Calculated properties

Within r²SCAN, Li2PaPd5 in I4/mmm is found to have a V/N of 15 Å³ per atom.

Within r2SCAN+rVV10, KNaZrS3 in C2/c is found to have a V/N of 26 Å³ per atom.

Within r²SCAN, LaPtSi in P-6m2 is found to have a V/N of 22 Å³ per atom.

Y4PdZn in F-43m was studied in r²SCAN, where its V/N equals 26 Å³ per atom.

Within r²SCAN, Lu2Au2In in P4/mbm is found to have a V/N of 22 Å³ per atom.

Sc4Cu3In in R-3m was studied in r²SCAN, where its V/N equals 18 Å³ per atom.

Cs3CaMg2Br9 in P-3m1 was studied in r2SCAN+rVV10, where its V/N equals 32 Å³ per atom.

SrMg4AgIn2 in R-3m was studied in r²SCAN, where its V/N equals 25 Å³ per atom.

Within r²SCAN, ZrPdP in P-62m is found to have a V/N of 16 Å³ per atom.

Within r²SCAN, Ni4PtSn in P6/mmm is found to have a V/N of 13 Å³ per atom.

K2CdGeSe4 in I-4 was studied in r2SCAN+rVV10, where its V/N equals 30 Å³ per atom.

Rb2CrF6 in Fm-3m was studied in r2SCAN+U, where its V/N equals 17 Å³ per atom. When it is measured, the volume is 17.20 Å³/atom (diffraction).

Within r2SCAN+U, FeInO3 in Pnma is found to have a V/N of 11 Å³ per atom. Experimentally, FeInO3 (P63/mmc) has a volume of 11.67 Å³/atom (296 K, diffraction).

Ta2NbMo in P4/mmm was studied in r²SCAN, where its V/N equals 17 Å³ per atom.

Within r²SCAN, Mg2Ru2Ge in P4/mbm is found to have a V/N of 17 Å³ per atom.

Within r²SCAN, Zr4Pt2O in Fd-3m is found to have a V/N of 18 Å³ per atom.

Within r²SCAN, AgAu3Al2 in C2/m is found to have a V/N of 17 Å³ per atom.

Within r²SCAN, NiRh2Pt in I-4m2 is found to have a V/N of 13 Å³ per atom.

Within r²SCAN, La2NiAgC in P4/mmm is found to have a V/N of 21 Å³ per atom.

TlRuCl6 in R-3m was studied in r2SCAN+rVV10, where its V/N equals 25 Å³ per atom.

Cs2PuBr4Cl2 in C2/m was studied in r2SCAN+rVV10, where its V/N equals 35 Å³ per atom.

SrCa3Pt4 in P4/mmm was studied in r²SCAN, where its V/N equals 22 Å³ per atom.

Within r²SCAN, Ba2Ag3Ge in Pmm2 is found to have a V/N of 30 Å³ per atom.

Yb2PdGe6 in Amm2 was studied in r²SCAN, where its V/N equals 20 Å³ per atom. In the lab, Yb2PdGe6 (Cmce) shows a volume of 19.70 Å³/atom (293 K, diffraction).